Q: What does MACE-MPA-0 (machine-learned potential) give for 21R-SiC (uniaxial strain ∥ [1-100]: -1%)?
A: The volume per atom is 10.5 Å³ per atom.
Measurements on unstrained SiC (P3m1) find a volume of 10.33 Å³/atom (diffraction).